{"formula": "cubic CoMn3", "sg": "No. 221", "case": "on the lattice of Mn3Ir", "xc": "LAK", "density of states N(E) averaged over approximately EF ± 0.2 eV [states/eV per atom]": 0.469, "mean magnitude of the group velocity on the Fermi surface [10⁵ m/s]": 4.798, "spin polarization P close to the Fermi level [%]": -40.91, "largest local spin magnetic moment μ_spin [μB]": 3.967}
{"formula": "ZrPd2O6", "sg": "P-31m", "xc": "PBEsol", "B0 [GPa]": 214}
{"formula": "W", "sg": "Im-3m", "xc": "r2SCAN", "volume [Å³/atom]": 15.9, "experiment": "volume 15.85 Å³/atom (298 K, diffraction)"}
{"formula": "tetragonal Zn2Hg2PbSe5", "sg": "No. 119", "xc": "MACE-MPA-0 (machine-learned potential)", "volume [Å³/atom]": 29.4}
{"formula": "monoclinic VZr2CN", "sg": "No. 5", "xc": "PBEsol", "volume [Å³/atom]": 12.9}
{"formula": "monoclinic CoV", "sg": "No. 10", "xc": "HSE06", "calculated band-gap energy [eV]": 0.00}
{"formula": "H2InIBr4", "sg": "P1", "xc": "evGW0@r2SCAN", "calculated band-gap energy [eV]": 5.23}
{"formula": "tetragonal CoMnRhTi3", "sg": "No. 139", "xc": "r2SCAN", "density of states N(E) averaged over approximately EF ± 0.4 eV [states/eV per atom]": 0.526, "spin polarization P close to the Fermi level [%]": 38.23, "Hill-averaged shear modulus GH [GPa]": 87.70, "E_Hill [GPa]": 227.2, "largest normal-mode wavenumber at the simulation cell's Brillouin-zone center [cm-1]": 338.8, "largest local spin magnetic moment μ_spin [μB]": 1.318}
{"formula": "orthorhombic Al5P4As", "sg": "No. 44", "case": "at 4 GPa", "xc": "optB88-vdW", "calculated band-gap energy [eV]": 1.44}
{"formula": "tetragonal ZnAgAu2", "sg": "No. 123", "xc": "MACE-MPA-0 (machine-learned potential)", "volume [Å³/atom]": 17.1}
{"formula": "triclinic NbZnLaBaO6", "sg": "No. 1", "xc": "RS-DDH", "calculated lowest direct bandgap [eV]": 5.236}
{"formula": "hexagonal NiCeAs", "sg": "No. 194", "xc": "PBEsol", "heat of formation [eV/atom]": -1.01}
{"formula": "Al2CO", "sg": "P-4m2", "xc": "TASK", "me* [m₀]": 0.30}
{"formula": "trigonal RhLiKRbH6", "sg": "No. 156", "xc": "PBEsol", "calculated band-gap energy [eV]": 3.13}
{"formula": "tetragonal In2PTe", "sg": "No. 123", "xc": "RPA@r2SCAN", "remark": "doubtful: the cell and its end members may not have kept one structure", "formation energy referenced to the Fm-3m phases of InTe and InP [meV atom⁻¹]": 108.7}
{"formula": "Ta2VC3", "sg": "P-3m1", "xc": "PET-OMAD-S (machine-learned potential)", "remark": "without LO-TO splitting", "ω_max(Γ) [cm-1]": 684}
{"formula": "orthorhombic In2Au2B", "sg": "No. 71", "xc": "PET-MAD-S 1.6 (machine-learned potential)", "volume [Å³/atom]": 19.7}
{"formula": "CsRhSe2", "sg": "R3m", "xc": "HSE06", "calculated band-gap energy [eV]": 1.86}
{"formula": "Z phase (CrTaN)", "xc": "HISS", "remark": "without LO-TO splitting", "ω_max(Γ) [cm-1]": 633}
{"formula": "rhombohedral AlCdPSe", "sg": "No. 160", "xc": "PET-MAD-S 1.6 (machine-learned potential)", "volume [Å³/atom]": 24.0}
{"formula": "monoclinic ZnVBr4", "sg": "No. 12", "xc": "r2SCAN+D3(BJ)", "remark": "not the ground state", "me* [m₀]": 0.61}
{"formula": "cubic RbPN2", "sg": "No. 227", "xc": "PBEsol", "Hill-averaged shear modulus GH [GPa]": 115.2, "E_Hill [GPa]": 283.5, "c11 [GPa]": 266.3, "c12 [GPa]": 129.6, "c44 [GPa]": 163.5}
{"formula": "hexagonal Mn6SiGe2", "sg": "No. 189", "xc": "PBEsol", "density ρ [g/cc]": 7.195, "mean NN distance [Å]": 2.398, "lattice constant a [Å]": 6.361, "lattice parameter c [Å]": 3.313, "mean first-shell distance at the Mn site [Å]": 2.672}
{"formula": "CsRb2Ir3Se6", "sg": "Cm", "case": "on the lattice of CsRb2Ir3S6", "xc": "MACE-MPA-0 (machine-learned potential)", "softest optical mode frequency at q = 0 (negative if unstable) [cm-1]": 66.01}